## In2Ga2AlN5 [C2221, orthorhombic], under uniaxial strain of -0.5% in the [010] direction
HSE06@PBE results
calculated band gap E_g: 1.66 eV

## PbZrO3 [I4/m]
HSE06@PBE results
calculated band gap E_g: 3.53 eV

## TiS2 [P42/nmc, tetragonal]
DFT-HSE06 results
calculated band gap E_g: 0.73 eV
experiment: TiS2 (C6 (CdI2 type), P-3m1): optical gap 0.7 eV (298 K, near-stoichiometric, slightly Ti-rich)

## tetragonal SrSnO3 [I4/mcm, tetragonal], at 2.5 GPa
HSE06@PBE results
calculated band gap E_g: 3.58 eV
experiment: SrSnO3 (Pnma) at ambient pressure: band gap 4.1 eV

## InAlSb2 [P-4m2, tetragonal], -2.25% (001) biaxial strain
DFT-HSE06 results
calculated band gap E_g: 1.30 eV

## 2H-WSe2 [P63/mmc, hexagonal], biaxially strained by +1.5% in the (0001) plane, cell otherwise fixed
GW (G₀W₀@PBE) results
calculated band gap E_g: 1.35 eV
experiment: unstrained WSe2 (2H, P63/mmc): band gap 1.2 eV (bulk, indirect)

## Ag3NbS4 [P-43m, cubic]
PBE0 results
calculated band gap E_g: 3.32 eV

## AlB4N5 [R3m, rhombohedral]
DFT-HSE06 results
calculated band gap E_g: 4.23 eV

## KAlF4 [I-4m2, tetragonal], applied [100]–[001] shear of +1.5%
HSE06+D3(BJ)-ATM results
calculated band gap E_g: 8.61 eV

## InGaAlN3 [P3m1, trigonal], under uniaxial strain of +3.6% in the [0001] direction
DFT-PBEsol results
calculated band gap E_g: 0.21 eV

## Sc5AlN6 [P-6m2, hexagonal]
DFT-HSE06 results
calculated band gap E_g: 1.90 eV

## cubic Laves phase YRh2, -1.5% (001) biaxial strain
rev-vdW-DF2 results
calculated band gap E_g: 0.00 eV

## K2LiSb [Cmcm, orthorhombic]
DFT-PBE results
calculated band gap E_g: 0.82 eV

## Al2Ga2PSb3 [Amm2, orthorhombic], at 1.5 GPa
PW91 results
calculated band gap E_g: 0.20 eV

## BaSrF4 [Pmn21, orthorhombic]
HSE06@PBE results
calculated band gap E_g: 8.92 eV

## RbLuSeTe [Pmm2]
HSE06@PBE results
calculated band gap E_g: 2.35 eV